{"formula": "orthorhombic FeLaO3", "sg": "#62", "xc": "r2SCAN+U", "bulk modulus B_0 [GPa]": 176, "experiment": "bulk modulus = 175 GPa (powder, 110 K, high-pressure neutron diffraction to 6.4 GPa)"}
{"formula": "SnHgAg2TeSe3", "sg": "#8", "xc": "r2SCAN+rVV10", "bulk modulus B_0 [GPa]": 39}
{"formula": "MoScB4", "sg": "#191", "xc": "DFT (r2SCAN)", "bulk modulus B_0 [GPa]": 252}
{"formula": "zircon VErO4", "xc": "r2SCAN+U", "bulk modulus B_0 [GPa]": 150, "experiment": "bulk modulus = 134 GPa (single crystal, single-crystal XRD in helium)"}
{"formula": "CrSb3P6O24", "sg": "#146", "xc": "r2SCAN+U", "bulk modulus B_0 [GPa]": 72}
{"formula": "PdSO3", "sg": "#11", "xc": "r2SCAN+rVV10", "bulk modulus B_0 [GPa]": 49}
{"formula": "Rb2BaO2", "sg": "P21/c", "xc": "DFT (r2SCAN)", "bulk modulus B_0 [GPa]": 25}
{"formula": "BiNi2Y5", "sg": "#140", "xc": "DFT (r2SCAN)", "bulk modulus B_0 [GPa]": 63}
{"formula": "TlY5Te4", "sg": "I4/m", "xc": "DFT (r2SCAN)", "bulk modulus B_0 [GPa]": 61}
{"formula": "ScYO3", "sg": "#73", "xc": "DFT (r2SCAN)", "bulk modulus B_0 [GPa]": 162}
{"formula": "Hf2LiN3", "sg": "#63", "xc": "DFT (r2SCAN)", "bulk modulus B_0 [GPa]": 132}
{"formula": "Cu4YSi2", "sg": "#65", "xc": "DFT (r2SCAN)", "bulk modulus B_0 [GPa]": 131}
{"formula": "Hf3LiSe6", "sg": "#162", "xc": "r2SCAN+rVV10", "bulk modulus B_0 [GPa]": 41}
{"formula": "Zn2AcCa", "sg": "#225", "xc": "DFT (PBEsol)", "bulk modulus B_0 [GPa]": 44}
{"formula": "Ba11Cd8Bi14", "sg": "C2/m", "xc": "DFT (r2SCAN)", "bulk modulus B_0 [GPa]": 32}
{"formula": "In3Ce2Ge3", "sg": "#47", "xc": "DFT (r2SCAN)", "bulk modulus B_0 [GPa]": 65}
{"formula": "SnNb2C MAX phase", "sg": "#194", "xc": "DFT (r2SCAN)", "bulk modulus B_0 [GPa]": 171, "experiment": "bulk modulus = 180 GPa (MAX phase)"}
{"formula": "Lu2C3N6", "sg": "#155", "xc": "r2SCAN+rVV10", "bulk modulus B_0 [GPa]": 91}
{"formula": "CrCuF6", "sg": "#148", "xc": "DFT (r2SCAN)", "bulk modulus B_0 [GPa]": 54}
{"formula": "NiTe2O5", "sg": "#62", "xc": "r2SCAN+U", "bulk modulus B_0 [GPa]": 57}
{"formula": "V2CaKF9", "sg": "#20", "xc": "r2SCAN+U", "bulk modulus B_0 [GPa]": 45}
{"formula": "BaCdC2O6", "sg": "#148", "xc": "DFT (r2SCAN)", "bulk modulus B_0 [GPa]": 73}
{"formula": "triclinic V2NiO6", "xc": "r2SCAN+U", "bulk modulus B_0 [GPa]": 108}
{"formula": "ordered TiIn0.2Al0.8", "sg": "#123", "xc": "DFT (r2SCAN)", "bulk modulus B_0 [GPa]": 118}